DFT results

1. ZrCo₃Si₂ in #191, neutral cobalt vacancy, periodic cell with 36 atoms: GGA-PBEsol DOS within ~0.4 eV of E_F 0.716 states/eV per atom
2. Ba₂HfO₄ in #139: r²SCAN computed widest band gap in the vicinity of the Fermi level 3.845 eV, computed highest occupied to lowest unoccupied eigenvalue gap 3.845 eV
3. TaSn₂ in #151, neutral tin vacancy, periodic cell with 27 atoms: GGA-PBEsol DOS within ~0.4 eV of E_F 0.430 states/eV per atom
4. Si7Ge2Sn5 in P1, neutral Si-on-Sn antisite (site 3 of 5), 42-atom cell, from the pure elements: PET-OMat-S (machine-learned potential) ΔE_f -0.06 eV
5. Cd₂ZnSe₃ in #44: TASK computed widest band gap in the vicinity of the Fermi level 2.133 eV, computed highest occupied to lowest unoccupied eigenvalue gap 2.133 eV [experiment: Cd2ZnSe3 (alloy, P63mc): band gap 1.99 eV (295 K, photoluminescence)]
6. Hf2Zr2N3 in Cm, O substituting for N (site 3 of 6), 1 in 18: GGA-PBEsol DOS within ~0.4 eV of E_F 0.436 states/eV per atom
7. AlSn₄, (001)-oriented film, thickness ~13 Å, Pb replacing the outermost Sn atoms: HSE06 DOS within ~0.2 eV of E_F 0.381 states/eV per atom
8. edgarite (Nb₃FeS₆) in #182, chromium dopant on an iron site, 1 out of 4: GGA-PBEsol DOS within ~0.4 eV of E_F 0.352 states/eV per atom, DOS spin polarization near E_F 11.68 %, net spin magnetic moment per cell 5.288 Bohr magnetons, max. atomic spin moment m_s 2.491 Bohr magnetons
9. titanium dibromide in #12, neutral interstitial titanium, titanium-rich, 36 atoms/cell: rVV10 (remark: doubtful) ΔE_f 2.27 eV
10. Mg₆RhAg₂(0001) in #164, 8.7 Å thick layer: WC (remark: doubtful) DOS within ~0.2 eV of E_F 0.491 states/eV per atom
11. CeOsSi₃ in #107: HSE06 DOS within ~0.4 eV of E_F 0.467 states/eV per atom
12. YHfIr₂(110) in #123, 9.1 Å thick layer: HSE06 DOS within ~0.2 eV of E_F 0.376 states/eV per atom
13. KCuS in #194, neutral sulfur antisite on the copper site, 24-atom supercell, elemental reference states: TM (remark: doubtful: it includes the strain energy of another functional's geometry) ΔE_f 0.58 eV
14. RhAuIn₄ in #123: HSE06 DOS within ~0.2 eV of E_F 0.378 states/eV per atom
15. Co3PtPd2, (100) film, about 11 Å thick (on the ordered crystal's own axes): HSE06 net spin moment 1.20 μB per atom
16. KAsSeO6 in P312: GGA-PBEsol formation enthalpy -1.22 eV atom⁻¹
17. NbAuAl in P-6m2: GGA-PBEsol DOS within ~0.2 eV of E_F 0.648 states/eV per atom, ⟨v_F⟩ 2.839 10⁵ m/s
18. YbCo2 in Fd-3m, Al substituting for Co, 1 in 16: GGA-PBEsol (remark: doubtful) substitutional energy -0.79 eV
19. copper(II) tantalate(001) in #2, 17.8 Å thick layer: rMS-RPBEl (remark: not the ground state) E_vac − E_CBM 3.83 eV
20. Zn₂HfO₄ in #12, nitrogen dopant on an oxygen site (3-fold site), 1 out of 20: HSE06 computed widest band gap in the vicinity of the Fermi level 2.850 eV, computed highest occupied to lowest unoccupied eigenvalue gap 2.850 eV, net spin magnetic moment per cell 1 Bohr magnetons, max. atomic spin moment m_s 0.654 Bohr magnetons
21. copper zinc silicon sulfide in #31, indium dopant on a zinc site, 1 out of 4: r²SCAN net spin magnetic moment per cell 1 Bohr magnetons, max. atomic spin moment m_s 0.248 Bohr magnetons
22. SrCa3Hf4O12 in Pm, Sb substituting for Ca (site 2 of 3), 1 in 6: r²SCAN+rVV10 substitutional energy 6.60 eV
23. Li₂CdSiTe₂Se₂ in #5: HSE06 elastic Debye temperature θ_D 205.6 K
24. δ-AuSn in #194, palladium dopant on a tin site, 6.25% Pd doping: r²SCAN lattice parameter along the a axis 4.307 Å, unit-cell parameter c 5.654 Å, mean dopant-site bond length (CN = 6) 2.819 Å, ΔV_atom/V_atom -1.532 %